Simulation summary

HgSi2O5 (P1)
functional: r2SCANh
volume: 17.0 Å³/atom

AlCaF5 (C222_1)
functional: PBE
volume: 14.5 Å³/atom
experiment: AlCaF5 (C2/c): volume 13.09 Å³/atom (diffraction)

MnNiTl2Cl6 (P4/mmm)
functional: r2SCAN+U
volume: 24.1 Å³/atom

Pt2IrFe2Mn (P4/mmm)
functional: PBE
volume: 13.9 Å³/atom

Pb2KI5 (I4/mcm)
functional: r2SCAN+rVV10
volume: 37.9 Å³/atom

RuLaCa2O6 (P2_1)
functional: r2SCAN
volume: 13.2 Å³/atom

In2Mo3O12 (R3)
functional: r2SCAN
volume: 20.4 Å³/atom

CuLaCsSe3 (Cmcm), ISPIN = 1
functional: r2SCAN+rVV10
volume: 31.0 Å³/atom

YNaCl4 (P2/c)
functional: PBE
volume: 28.8 Å³/atom

Nb2ZrRhSe6 (P6_322)
functional: r2SCAN
volume: 20.7 Å³/atom

RbXeF5 (Cm)
functional: r2SCAN
volume: 18.6 Å³/atom

ThCa2Br6 (P3m1)
functional: rev-vdW-DF2
volume: 31.3 Å³/atom